Within rigid-ion Morse (force field), rutile GeO2 [P42/mnm] (+0.5% biaxial strain in the (001) plane) is found to have a volume of 9 Å³ per atom. In experiments on unstrained GeO2 (P42/mnm), the volume is 9.26 Å³/atom (diffraction).